First-principles data

BaNi2P2 (I4/mmm) by DFT-r2SCAN -> superconducting gap variation across the Fermi surface (r2SCAN, SOC-corrected where applicable) 50 %, r2SCAN London penetration depth λ_L in the clean limit, including any SOC correction 51 nm, r2SCAN superconducting coherence length in the clean limit, including any spin-orbit correction 124 nm, r2SCAN λ⟨ω²⟩ with spin-orbit correction where applied 283 meV², ω_ln 15.3 meV
TlSn4Se8 (R-3m) by r²SCAN+rVV10 -> theoretical density 5.51 g/cm3, decomposition energy (negative if stable) 33 meV atom⁻¹, atomization energy per atom 3.33 eV/atom, N(E_F) 0.24 per eV per atom
VSbO4 (Pnna) by r²SCAN+rVV10 -> B_0 88 GPa
Mg2Si (Fm-3m) by HSEsol, of the electrons alone, at long wavelengths -> birefringence 0.000, refractive index n 3.594 [lab value: refractive index = 4 (at 550 nm, approximate value)]
Ti4AlC2 (Cmcm) by DFT-r2SCAN -> net spin moment 0.00 μB per atom
ZnGa4As4S (R3m) by DFT-HSE06 -> κ_ph(300 K) along a from HSE06 Boltzmann transport calculations 22.11 W/m-K, κ_ph,b (300 K, HSE06 BTE) 22.11 W/m-K, phonon thermal conductivity along c at 300 K from Boltzmann transport calculations with the HSE06 hybrid functional 16.81 W/m-K, mean free path above which phonons carry half of the heat at 300 K (Boltzmann transport, HSE06) 223.8 nm, mean phonon thermal conductivity κ_ph at 300 K for isotopically pure material (Boltzmann transport, HSE06) 20.71 W/m-K, four-phonon scattering fraction for heat-carrying phonons at 300 K (BTE, HSE06) 8.9 %
MgSb2O4 (P4_2/mbc), temperature: 300 by Boltzmann equation in PBEsol -> mean κ_L at 300 K (BTE, PBEsol) 2.23 W/m-K, lowest directional κ_L at 300 K from the PBEsol phonon Boltzmann transport equation 1.82 W/m-K, max/min anisotropy ratio of κ_lat at 300 K from Boltzmann transport calculations using the PBEsol functional 1.69, mean frequency-normalised phonon broadening at 300 K from Boltzmann transport with the PBEsol functional 2.96 %, coherence fraction κ_C/κ_L at 300 K (PBEsol, BTE) 15.48 %
IrSb2 (P2_1/c) by r²SCAN+rVV10 -> orientationally averaged coefficient of linear thermal expansion α_L at 300 K from fully quasiharmonic r²SCAN calculations 6.4 10⁻⁶/K, proportion of the positive part of the thermal expansion coefficient α at 300 K cancelled by phonons with Grüneisen parameter γ < 0, from the r2SCAN functional 0.00 %
ScNi4In (F-43m) by Meep, on r²SCAN+rVV10 -> contrast of the reticle's dense line/space pattern 93.3 %, reticle-induced offset in best focus between two pitches 13.5 nm
AlNb3N4 (Pm-3m) by DFT-r2SCAN -> theoretical density 7.22 g/cm3, decomposition energy (negative if stable) 458 meV atom⁻¹, atomization energy per atom 6.21 eV/atom, N(E_F) 0.50 per eV per atom
Ca2Au3In4Si2 (Cmmm) by Eliashberg theory (on r²SCAN's linear response, with PBEsol's spin-orbit correction) -> r2SCAN electronic specific heat coefficient γ, including any spin-orbit correction 14.26 mJ/(mol K²), anisotropic Eliashberg T_c (r2SCAN, with any spin-orbit correction) 1.7 K, λ 0.527, superconducting critical temperature T_c (isotropic Migdal–Eliashberg, r2SCAN, with any spin–orbit coupling correction) 1.0 K, superconducting gap variation across the Fermi surface (r2SCAN, SOC-corrected where applicable) 115 %, r2SCAN London penetration depth λ_L in the clean limit, including any SOC correction 49 nm
strontium nitrate (100) surface (Pa-3) by DFT-r2SCAN -> surface formation energy 0.28 J m-2
ZnS (P6222), temperature: 600, doping: 20 by DFT-r2SCAN -> complexity factor N_v*K* at an electron doping level of 10²⁰ cm⁻³ and T = 600 K 1.2, peak σS² along the most favorable axis relative to σS² along the least favorable axis at equal n-type doping (600 K) 2.6, p-type Fermi surface complexity factor N_v*K* at 10²⁰ cm⁻³ and 600 K 3.0, thermoelectric power factor (PF) anisotropy ratio, best/worst axis, with hole doping optimised for the best axis (T = 600 K) 4.7
HfTi2N2 (011) surface (Immm) by DFT-r2SCAN -> work function 3.67 eV
chalcopyrite MgSnAs2 by Boltzmann equation in r²SCAN+rVV10 -> max-to-min anisotropy ratio of the phonon thermal conductivity at 300 K from r²SCAN BTE calculations 1.04, r2SCAN BTE phonon thermal conductivity κ_ph in the direction of poorest heat conduction at 300 K 12.90 W/m-K, average frequency-normalised phonon broadening at 300 K from r2SCAN including dispersion interactions 0.8 %, orientation-averaged phonon thermal conductivity at 300 K from r²SCAN Boltzmann transport calculations 13.07 W/m-K
Ca2Ti3O8 (C2/m), element: Ti by r²SCAN, harmonic -> r2SCAN wavenumber of the lowest Γ-point optical phonon (negative when imaginary) 83 cm^-1, highest Γ-point phonon frequency without LO-TO splitting (r2SCAN) 698 cm^-1, lowest r2SCAN phonon frequency at zone-boundary points q = G/2 (negative if imaginary) 66 cm^-1, max. imag. phonon freq. (r2SCAN, listed as negative, 0 if none) 0 cm^-1, maximum phonon frequency (r2SCAN) 756 cm^-1, phonon DOS centroid (r2SCAN) 371 cm^-1
Ga2BiP (I-42d) by r²SCAN+rVV10 -> volume 25.0 Å³/atom
TiPtZn2 (Fm-3m) by DFT-r2SCAN -> net spin moment 0.00 μB per atom
CaZnO2 (Pna21) by Boltzmann equation in r²SCAN -> Wigner coherence term as a fraction of the total lattice thermal conductivity at 300 K (r2SCAN, Boltzmann transport) 7.09 %, max-to-min anisotropy ratio of the phonon thermal conductivity at 300 K from r²SCAN BTE calculations 1.37, lattice thermal conductivity along the least conductive direction at 300 K (r2SCAN) 5.58 W/m-K, average frequency-normalised phonon linewidth at 300 K (Boltzmann transport, r2SCAN) 2.75 %, orientation-averaged phonon thermal conductivity at 300 K from r²SCAN Boltzmann transport calculations 6.51 W/m-K
Cs2NdP5O15 (Cc) by an optimally tuned hybrid (remark: 4f levels left out) -> calculated E_gap 9.40 eV
Mg3Nb6O11 (P-3m1) by DFT-HSE06 -> volume 11.7 Å³/atom [lab value: volume = 11.80 Å³/atom (diffraction)]
Cs3MnBr5 (310) surface (I4/mcm) by DFT-r2SCAN -> surface formation energy 0.16 J m-2
RbAlSiO4 (Pna2_1) by DD-RSH-CAM with spin-orbit coupling -> calculated E_gap 9.18 eV
Ge4SiS6 (Cc) by r²SCAN+rVV10 -> shear modulus 8 GPa, tensile modulus 20 GPa